Computed values

| Compound | Symmetry | System | Functional | Remark | Result | expt. |
|---|---|---|---|---|---|---|
| AuCdIn8 | #21 | - | DFT (PBE) | - | mean atomic volume 27.2 Å³ per atom | - |
| 1T-titanium disulfide | #164 | -1% (0001) biaxial strain | r2SCAN+rVV10 | without LO-TO splitting | highest Γ-point phonon frequency 390 cm⁻¹ | - |
| Al3P2As | #25 | [001], [100] shear strain component = +1.2% | DFT-LDA | - | calculated band gap Eg 1.17 eV | - |
| KF (potassium fluoride) | #225 | - | DFT (PBE) | - | mean atomic volume 19.9 Å³ per atom | volume 19.11 Å³/atom (diffraction) |
| Pb3SnTi2O9 | #8 | +1% axial strain along [010] at fixed cross-section | BLYP | - | orientationally averaged effective hole mass (harmonic average) 0.644 mₑ | - |
| ordered Mg0.5Zn0.5S0.5Se0.5 | #160 | - | DFT (PBE) | - | theoretical density 3.564 g/cm³; average nearest-neighbor distance 2.418 Å; length of lattice vector a 4.047 Å; length of lattice vector c 19.78 Å; average nearest-neighbor distance at the 4-coordinate Mg site 2.497 Å | - |
| K6SbBi | #187 | - | DFT (r2SCAN) | doubtful | orientationally averaged effective hole mass (harmonic average) 1.284 mₑ | - |
| Ge5Sn | #119 | - | PBEsol+SOC | - | calculated band gap Eg 0.00 eV | - |
| wurtzite CdSe | P63mc | +0.8% biaxial strain in the (11-20) plane | DFT (PBE) | - | calculated lowest direct band-gap energy E_dir 0.484 eV | CdSe (P63mc): band gap 1.75 eV (n-type) |
| ZrSi3O8 | #5 | - | PBE+rVV10L+U | doubtful | orientationally averaged effective hole mass (harmonic average) 3.617 mₑ | - |
| Mg2BVO6 | #146 | uniaxial strain ε = -3% along [11-20] | DFT (PBEsol) | - | calculated band gap Eg 2.94 eV | - |
| HfSn3S8 | - | ultrathin sheet, in-plane εxx = εyy = +1% | DFT-LDA | - | strain-induced change in total energy 2.145 meV/atom; average in-plane stress (tensile positive) 0.887 N/m | - |
| FePd6Au | P4/mmm | +1% biaxial strain in the (110) plane | MACE-MPA-0 (machine-learned potential) | - | mean atomic volume 15.6 Å³ per atom | - |
| Na2In2GeS6 | #9 | uniaxial strain ε = +2.25% along [100] | DFT (PBE) | - | average electron effective mass 0.29 mₑ | - |
| LiV2O4 | #10 | - | DFT (r2SCAN) | doubtful: it includes the strain energy of another functional's geometry | relative total energy (P21/m phase taken as zero) 3.74 meV/atom | - |
| ordered YSc2.5Ga0.5N4 | #123 | -2% (001) biaxial strain | DFT (PBEsol) | - | length of lattice vector a 4.496 Å; length of lattice vector c 9.108 Å; theoretical density 5.270 g/cm³; average nearest-neighbor distance 2.228 Å; min. Sc–1NN distance 2.217 Å; maximum distance from Sc to its first-shell neighbors 2.303 Å | - |